Calculated properties

Formula & Space group & Case & Theory & Remark & Result & experimental value \\
\hline
LuAuSi & P6$_3$mc & spin-restricted & r2SCAN & - & incompressibility 112 GPa & - \\
ScCo$_2$Sb & Fm$\bar{3}$m & - & PBE & - & cell volume per atom 15.0 Å³/atom & - \\
RbLuW$_2$O$_8$ & P$\bar{3}$m1 & - & r²SCAN with spin-orbit coupling & - & r2SCAN spin splitting at the valence band maximum 0.000 meV; Rashba parameter at the VBM (r2SCAN) 0.00 eV Å; CB-edge spin splitting Δ$_c$ from r2SCAN 0.000 meV; r²SCAN conduction-band-edge Rashba constant 0.00 eV Å; valence-band-edge valley splitting calculated with r²SCAN 0.000 meV & - \\
Mo$_2$AlC MAX phase & - & - & r2SCAN & - & E$_{form}$ -0.17 eV/atom & - \\
orthorhombic yttrium cobaltite & - & - & r2SCAN & - & magnetization M 0.00 μB/atom & - \\
FePdPt2O6 & Cmmm & - & r²SCAN+U & - & E$_{form}$ -0.94 eV/atom & - \\
MgCd(CO$_3$)$_2$ & P$\bar{3}$1c & - & r2SCAN & - & crystallographic density D$_x$ 4.10 g/cm³; ΔE vs. competing phases 15 meV atom⁻¹; energy of cohesion 5.36 eV/atom & - \\
Eu2AgAlSn2 & P3m1 & - & r²SCAN+rVV10 & the magnetic order is undecided & magnetization M 2.35 μB/atom & - \\
Ba$_2$Mn$_2$NiSb$_4$ & P4mm & - & PBE & - & crystallographic density D$_x$ 6.38 g/cm³; ΔE vs. competing phases 56 meV atom⁻¹; energy of cohesion 3.50 eV/atom; density of states at the Fermi energy 0.49 per eV per atom & - \\
Cs$_6$PtSeI$_2$ & P2$_1$/m & - & r²SCAN+rVV10 & - & crystallographic density D$_x$ 4.70 g/cm³; ΔE vs. competing phases 68 meV atom⁻¹; energy of cohesion 2.72 eV/atom & - \\
Pt$_2$Al & P$\bar{6}$2m & - & PBE & - & cell volume per atom 15.4 Å³/atom & - \\
KZnP & P$\bar{6}$m2 & - & r²SCAN+rVV10 & - & cell volume per atom 23.8 Å³/atom & KZnP (P63/mmc): volume 24.48 Å³/atom (diffraction) \\
bismuth tetroxide & C2/c & - & vdW-DF-cx & - & magnetization M 0.00 μB/atom & - \\
Fe$_3$Al$_2$Si$_3$ & P$\bar{1}$ & - & r²SCAN+rVV10 & - & magnetization M 0.00 μB/atom & - \\
Li$_6$NBr$_3$ & P2$_1$/c & - & r2SCAN & - & E$_{form}$ -1.23 eV/atom & - \\
GdYbLuO$_4$ & Pmc2$_1$ & - & r2SCAN & - & crystallographic density D$_x$ 9.81 g/cm³; energy of cohesion 6.70 eV/atom & - \\